Calculated properties

r²SCAN predicts that Y3CCl5 in #189 has a density of 3.574 g/cm³, a mean distance to the nearest neighbour of 2.692 Å, a lattice constant a of 7.795 Å, a lattice constant c of 4.027 Å and a mean distance from the Cl site to its first shell of neighbours of 2.888 Å.
PBEsol gives cubic Rb2KInF6 (+2.4% (001) biaxial strain) a hole mass (harmonic mean over directions) of 2.221 m_e, an energy relative to the unstrained cell of 4.448 meV/atom and a mean in-plane stress, positive in tension of 1.823 GPa.
PBE predicts that ReSTe in #160 (under an applied pressure of 2 GPa) has a density of states within about 0.2 eV of the Fermi level of 0.726 states/eV per atom and a mean Fermi velocity of 3.329 10⁵ m/s.
PBEsol gives calcium orthogermanate (Ca2GeO4) in #186 a lowest optical phonon at the zone centre (negative if imaginary) of -183.2 cm⁻¹.
PBE predicts that B6AlSb7 in #8 (+1.2% axial strain in the [100] direction) (remark: doubtful: the gap is so narrow that the bands may be inverted) has a hole mass (harmonic mean over directions) of 0.213 m_e.
PBE predicts that ScInN2 in #166 (remark: doubtful) has a birefringence (extraordinary less ordinary index) of -0.064.
PBEsol gives MgZnO2 in #6 (shear strain of +2.25% between the [001] and [010] directions) a calculated smallest direct gap of 1.567 eV. When MgZnO2 (alloy, P63mc) is measured, the band gap is 4.5 eV (film).
PBE predicts that NiAs-type SnCu (+2.25% axial strain in the [0001] direction) has a calculated band gap of 0.0 eV.
PBE+D3(BJ) predicts that Mo3ReS5Se3 in Cm (+2.4% biaxial strain in the (100) plane) has a volume of 19 Å³ per atom.
SevenNet-0 (machine-learned potential) gives Nb3WO8 in #12 (-1.5% axial strain in the [010] direction) (remark: doubtful: it relaxed to a cell whose proportions differ from the given one's by over 8%) an energy relative to the unstrained cell of 1.032 meV/atom and a uniaxial stress, positive in tension of -1.732 GPa.
r²SCAN predicts that monoclinic ZrO2 in P21/c (remark: doubtful: it includes the strain energy of another functional's geometry) has a formation energy of -3.8 eV per atom. As measured, it has a formation enthalpy of -1101 kJ/mol (at 298.15 K).
PBEsol gives InAu3O2 in #166 (remark: doubtful) a formation energy of -0.1 eV per atom.
GFN1-xTB (tight binding) gives GaAl2As3 in #119 (+1% (001) biaxial strain) an energy relative to the unstrained cell of 1.052 meV/atom and a mean in-plane stress, positive in tension of 0.737 GPa.
rigid-ion Morse (force field) gives GeSnO4 in #65 a volume of 11 Å³ per atom.
r²SCAN predicts that Ag3In in #164 (+1.2% (0001) biaxial strain) (remark: without LO-TO splitting) has a highest zone-center phonon of 159 cm⁻¹.
LDA predicts that a sheet of Bi3N4 has a density of states within about 0.2 eV of the Fermi level of 0.598 states/eV per atom.
PBEsol gives a freestanding sheet of HfTiS6 (isotropic in-plane strain of +1%) (remark: doubtful) an ionization energy of 5.8 eV.
SevenNet-0 (machine-learned potential) predicts that Zn2TiSnO6 in #146 has a volume of 11 Å³ per atom.
r²SCAN+rVV10 gives Ba2N in R-3m a density of states within about 0.2 eV of the Fermi level of 0.531 states/eV per atom and a mean Fermi velocity of 3.108 10⁵ m/s.
PBE gives Sn2GeSe3 in #164 (-3% (10-10) biaxial strain) an energy relative to the unstrained cell of 14.91 meV/atom and a mean in-plane stress, positive in tension of -3.117 GPa.
MACE-MPA-0 (machine-learned potential) predicts that NiPdGeSi in #6 (-1% (100) biaxial strain) has a volume of 14 Å³ per atom.
r²SCAN predicts that a freestanding sheet of Ga6TeSe2S3 has an electron effective mass of 0.20 electron masses.
CHGNet 0.3.0 (machine-learned potential) gives TiCuAl4 in #38 a volume of 15 Å³ per atom.
PET-OMat-S (machine-learned potential) predicts that TiHf2NbSi4 in #47 (remark: without LO-TO splitting) has a highest zone-center phonon of 363 cm⁻¹.